GaS, sheet by HSEsol → calculated electronic band gap 3.31 eV
PdNi3GeSi [#51] by PBE → calculated electronic band gap 0.00 eV
rhombohedral antimony triselenide [#166] by B3LYP (remark: doubtful: the step to a band edge, which was taken from another method's bands, may not hold here) → calculated electronic band gap 0.00 eV; vs expt.: Sb2Se3 (Pnma): band gap = 1.2 eV (300 K)
h-BN [P63/mmc], -1.6% uniaxial strain along [1-100] by HSE06@PBE → calculated electronic band gap 4.83 eV; vs expt.: unstrained BN (hexagonal, P63/mmc): band gap = 6.4 eV (approximate)
willemite-II silicon nitride by PBEsol → calculated electronic band gap 3.94 eV; vs expt.: Si3N4 (amorphous): band gap = 5.0 eV (approximate value)
ZrCo6Ge3Si3 [#187], +1.6% biaxial strain parallel to (0001) by r²SCAN → calculated electronic band gap 0.00 eV
WZ aluminum arsenide, +1.5% biaxial strain parallel to (0001) by PBE0@PBE → calculated electronic band gap 2.82 eV; vs expt.: unstrained AlAs (cubic, F-43m): band gap = 2.16 eV (indirect)
Cd2Ta2O7 [Fd-3m], +4.5% biaxial strain in the (110) plane by HSE06@PBE → calculated electronic band gap 3.21 eV; vs expt.: unstrained Cd2Ta2O7 (Fd-3m): band gap = 3.35 eV
ordered In0.25Ga0.5Al0.25As [#6] by PBE+D3 (remark: doubtful: so small a gap may close between the k-points) → calculated electronic band gap 0.04 eV
ordered In0.5Al0.5P0.5Sb0.5 [#25], -1.2% uniaxial deformation along [001] by HSE06@PBE → calculated electronic band gap 0.90 eV
Ba3SeTe2 [#156], P3m1 atomic arrangement with 31% mixed pairs by GLLB-SC → calculated electronic band gap 3.42 eV
Cu2AuIn2 [#156], lattice parameters set to Ni2AuIn2 values by r²SCAN → calculated electronic band gap 0.00 eV
MnFe4Ni11 [#8], +2.4% biaxial strain parallel to (010) by PBE → calculated electronic band gap 0.00 eV
Mo2Co [Fm-3m], at 3 GPa by LDA (VWN) → calculated electronic band gap 0.00 eV
ordered Cd0.625Hg0.375Te [#6], -3% biaxial strain parallel to (010) by LDA (remark: doubtful: the gap is so narrow that the bands may be crossed or inverted) → calculated electronic band gap 0.07 eV
V2W3N5 [P-6m2], +2.4% uniaxial strain along [0001], other dimensions held by vdW-DF-cx → calculated electronic band gap 0.00 eV
Ga2LuAlO6 [R3] by AM05 → calculated electronic band gap 3.59 eV
LuAP (LuAlO3) [#194], (10-10) biaxial strain, ε∥ = -1.5%, ε⊥ = 0 by HSE06@PBE → calculated electronic band gap 5.69 eV
CdHgTe2 [P3m1], +2% biaxial strain in the (0001) plane, other dimensions held by HSE06 → calculated electronic band gap 0.28 eV
ordered W0.5Mo0.5S2, two-dimensional structure, ΔL/L0 = +1.5% along the in-plane direction orthogonal to a shortest lattice vector, other dimensions clamped by HSE06@PBE → calculated electronic band gap 2.32 eV
Ge2C3 [R3m], at 8 GPa by LDA → calculated electronic band gap 0.00 eV
Si5CGe4 [R3m], +2% uniaxial strain along [0001], other dimensions held by GFN1-xTB (tight binding) → calculated electronic band gap 0.00 eV
Pb2BiTaO6 [Pmm2], at 1.5 GPa by HSE06@PBE → calculated electronic band gap 2.37 eV
Ba2BiTaO6 [R-3], +2% biaxial strain in the (0001) plane, other dimensions held by HSE06 → calculated electronic band gap 3.68 eV; vs expt.: Ba2BiTaO6 (R-3): band gap = 3.2 eV (film, 40 nm, optical absorption)